Simulation summary

Crystal & Space group & System & Method & Remark & Result & experimental value \\
\hline
MgNi4O8 & R-3m & - & r2SCAN+U & - & formation enthalpy -1.19 eV per atom & - \\
BiCuOSe & P4/nmm & - & r2SCAN+rVV10 with the gap of HSE06, with independent particles & - & k (film, λ = 248 nm) 1.46; n_film(248 nm) 2.62 & - \\
VTe4 & P4/mcc, tetragonal & - & r2SCAN+rVV10 & without scattering by spins & κL along a at room temperature (BTE, r2SCAN) 3.63 W m⁻¹ K⁻¹; BTE-calculated b-direction phonon thermal conductivity κph at room temperature in r2SCAN 3.63 W m⁻¹ K⁻¹; κL along c at room temperature (r2SCAN-BTE) 7.49 W m⁻¹ K⁻¹; r2SCAN-BTE orientationally averaged lattice thermal conductivity at room temperature in the isotopically pure limit 5.03 W m⁻¹ K⁻¹; κL along the highest-κ direction at room temperature (r2SCAN, BTE) 7.49 W m⁻¹ K⁻¹ & - \\
CsPbF3 & Amm2 & - & r2SCAN+rVV10 & - & magnetization M 0.00 Bohr magnetons per atom & - \\
Ga2Zn2BaN4 & P4_2/m, tetragonal & - & r2SCAN & - & shear modulus 73 GPa; Young modulus 186 GPa & - \\
Ti2Cs3O2Br7 & Cmcm, orthorhombic & - & r2SCAN & - & D_calc 3.84 g/cm^3; formation energy with respect to competing phases 44 meV per atom; cohesive energy of the solid 3.97 eV per atom & - \\
Rh2Si & Fm-3m, cubic & - & r2SCAN & - & magnetization M 0.00 Bohr magnetons per atom & - \\
KGaV2O7 & P21/c & - & r2SCAN+U & - & shear modulus 37 GPa; Young modulus 95 GPa & - \\
Tl4Si2Te5Se & P21 & - & r2SCAN+rVV10 & - & K0 22 GPa & - \\
Mg3N2 & C2/m & temperature: 300 & Boltzmann equation in PET-MAD, on a structure that the potential relaxed and DFT didn't & - & MLIP-BTE ⟨κ_lat⟩ at room temperature 5.83 W m⁻¹ K⁻¹; BTE-calculated κ_latt in the direction of easiest heat flow at room temperature (ML interatomic potential) 6.33 W m⁻¹ K⁻¹; κL along the lowest-κ direction at room temperature (MLIP, BTE) 5.22 W m⁻¹ K⁻¹; ratio of maximum to minimum directional lattice thermal conductivity at room temperature from the Boltzmann transport equation with a machine learning interatomic potential 1.21; average isotopically pure lattice thermal conductivity at room temperature (BTE, machine-learning potential) 5.90 W m⁻¹ K⁻¹; mode-averaged relative phonon linewidth ⟨Γ/ω⟩ (MLFF + BTE, 300 K) 2.66 % & - \\
SnPt6Ti & P4/mmm, tetragonal & - & isotropic Eliashberg theory in r2SCAN & - & r2SCAN-based critical temperature within the isotropic Migdal–Eliashberg formalism 0.0 K & - \\
BaZnClF3 & Cmc21 & (100) surface & r2SCAN & - & surface energy 0.31 J/m^2 & - \\
Ir2AgTe4 & P-3m1, trigonal & - & r2SCAN+rVV10 & - & D_calc 10.18 g/cm^3; formation energy with respect to competing phases 93 meV per atom; cohesive energy of the solid 4.25 eV per atom; Fermi-level density of states 0.34 per eV per atom & - \\
GaLiRb2F6 & Fm-3m, cubic & - & HSE06 & - & calculated minimum direct band gap 8.81 eV & - \\
Rb3AsTe3 & C2/c, monoclinic & - & HSE06 & - & calculated minimum direct band gap 1.42 eV & - \\
RbKMoO4 & C2/m & - & r2SCAN+rVV10 & - & magnetization M 0.00 Bohr magnetons per atom & - \\
AgTl2BrCl2 & Pnma, orthorhombic & - & r2SCAN & - & V/N 30.3 Å³/atom & - \\
CGSe & P-4m2, tetragonal & - & HSE06 & - & V/N 22.1 Å³/atom & CuGaSe2 (I-42d): volume 21.76 Å³/atom (293 K, diffraction) \\
Ni2H & Pnnm, orthorhombic & - & r2SCAN & - & V/N 7.7 Å³/atom & - \\
Al4Cu3Si4 & Ibam, orthorhombic & - & PBEsol & - & magnetization M 0.00 Bohr magnetons per atom & - \\
VAlMg2N4 & I-4, tetragonal & temperature: 300 & Boltzmann equation in r2SCAN+rVV10 & - & average lattice thermal conductivity at room temperature from the Boltzmann transport equation with r2SCAN 62.68 W m⁻¹ K⁻¹; κ_lat along the lowest-conductivity axis (T = 300 K, r2SCAN+rVV10) 61.9 W m⁻¹ K⁻¹; r2SCAN Boltzmann-transport lattice thermal conductivity anisotropy (highest/lowest direction) at room temperature 1.04; mean fractional phonon linewidth at room temperature from r²SCAN Boltzmann transport calculations 0.37 %; wave-like tunneling fraction of the lattice thermal conductivity at room temperature from the Boltzmann transport equation with r2SCAN 0.26 % & - \\
Cu4B4TeSe7 & P1, triclinic & - & HSE06, of the electrons alone, at long wavelengths & - & optical birefringence 0.077; index of refraction (n) 2.802 & - \\
TcMoW2(111) slab & Fm-3m, cubic & - & PBEsol & - & surface energy 3.41 J/m^2 & - \\
Be4Sr3Si4B4O21 & P2_1, monoclinic & - & r2SCAN, of the electrons alone, at long wavelengths & - & index of refraction (n) 1.700; optical birefringence 0.006 & - \\
Be2MgCl6 & I-42d, tetragonal & - & HSE06 & - & calculated band gap 7.35 eV & - \\
RbGeF3(010) slab & Pna2_1, orthorhombic & another cut & r2SCAN & - & surface energy 0.21 J/m^2 & - \\
LuBi3O6 & P2/c & wavelength: 193 & HSE06 with independent particles & - & α at 193 nm based on the HSE06 electronic structure 68.52 per μm; ε∞ (HSE06-IPA) 4.66 & - \\
Ni3MgB2 & Cccm, orthorhombic & - & r2SCAN & - & K0 205 GPa & - \\
Ba6O5 & P4/mmm, tetragonal & - & r2SCAN+rVV10 & - & K0 60 GPa & - \\
Sn4S5 & I4/m & - & r2SCAN+rVV10 & - & spectral width of the transparent region above the lowest plasmon frequency 0.00 eV; width of the spectral range with hyperbolic behavior 0.00 eV; C* value in CIELAB colour space 9; lightness in CIE L*a*b* colour space 69; CIE a* -5; CIELAB yellow-blue coordinate b* -8 & - \\
V3CrAl2O12 & C2/m, monoclinic & - & HSE06, on the structure from r2SCAN+U & - & high-frequency dielectric constant 4.78 & - \\
Hg2As3P & C2 & - & perturbation theory (r2SCAN) & - & clamped-ion permittivity ε∞ used for AMSET transport calculations 14.2 & - \\